DFT results

[DFT (PBE)] AlAgO2 (space group #160): ΔE_f = -1.9 eV per atom
[MACE-MPA-0 (machine-learned potential)] Ta2LiRbO6 (space group #155): ΔE_f = -2.7 eV per atom
[DFT (PBE)] In3As2Sb (space group #156): ΔE_f = -0.2 eV per atom
[MACE-MPA-0 (machine-learned potential)] OsCaSe3 (space group #140): ΔE_f = -0.6 eV per atom
[PET-MAD-S 1.6 (machine-learned potential)] V2CSi (space group R-3m): ΔE_f = -0.5 eV per atom
[r2SCAN meta-GGA] AlPS4 (space group #82): ΔE_f = -0.7 eV per atom
[PBE+U] Zr2Hf3Eu6S16 (space group #139): ΔE_f = -2.0 eV per atom
[DFT-LDA] AuBiO2 (space group P3m1) (remark: doubtful: it includes the strain energy of another functional's geometry): ΔE_f = -0.5 eV per atom
[vdW-DF-C09] Pb3SO6 (space group Cmcm) (remark: doubtful: it includes the strain energy of another functional's geometry): ΔE_f = -1.4 eV per atom; vs measured: Pb3SO6 (P21/m): formation enthalpy -1.45 eV/atom (298 K)
[DFT (PBE)] HfTaTi2Si4 (space group Pmm2): ΔE_f = -0.4 eV per atom
[vdW-DF-cx] Sn2CaMg2S5 (space group #139): ΔE_f = -1.4 eV per atom
[PET-OMAD-S (machine-learned potential)] Pb5Ge7 (space group P3): ΔE_f = 0.2 eV per atom
[PBE+D3(BJ)] WTaSe4 (space group #164): ΔE_f = -0.7 eV per atom
[PET-OMAD-S (machine-learned potential)] GaBP2 (space group #156): ΔE_f = -0.2 eV per atom
[SevenNet-l3i5 (machine-learned potential)] Ga2CoFe (space group #123): ΔE_f = -0.2 eV per atom
[r2SCAN meta-GGA] SnGe3Si12 (space group #160): ΔE_f = 0.1 eV per atom
[DFT-LDA] Li3BN2 (space group I41/amd) (remark: doubtful: it includes the strain energy of another functional's geometry): ΔE_f = -1.1 eV per atom; vs measured: Li3BN2 (P42/mnm): formation enthalpy -534 kJ/mol, or -0.923 eV per atom (give or take 0.029)
[DFT (PBE)] Co2FeTe4 (space group #12) (remark: doubtful): ΔE_f = -0.1 eV per atom
[DFT (PBEsol)] In3Y2BAs6 (space group #8) (remark: doubtful: it includes the strain energy of another functional's geometry): ΔE_f = -0.3 eV per atom
[PET-OMat-S+D3(BJ) (machine-learned potential)] 18H-SiC (space group #156): ΔE_f = -0.3 eV per atom; vs measured: SiC (β, cubic, F-43m): formation enthalpy -65.3 kJ/mol (298 K)
[PET-OMat-S (machine-learned potential)] NiIrSi2 (space group #25): ΔE_f = -0.5 eV per atom
[PBE+D3(BJ)] SnCaF4 (space group #129): ΔE_f = -3.0 eV per atom
[LAK] NiK2O2 (space group #139) (remark: doubtful: it includes the strain energy of another functional's geometry): ΔE_f = -1.5 eV per atom
[DFT (PBE)] MnTiO4 (space group #65): ΔE_f = -2.3 eV per atom